SevenNet-l3i5 (machine-learned potential) gives Ni8Ga in I4/mmm an E_form of -0.13 eV per atom.
PBEsol gives SrNi2Si2 in I4/mmm an E_form of -0.61 eV per atom.
SCAN predicts that Cu3SbS4 in P-43m (remark: doubtful: it includes the strain energy of another functional's geometry) has an E_form of -0.30 eV per atom. When Cu3SbS4 (I-42m) is measured, the formation enthalpy is -248 kJ/mol (powder, 298 K, EMF).
PET-OMat-S (machine-learned potential) gives Mo5RuRhAl in Pmm2 an E_form of -0.14 eV per atom.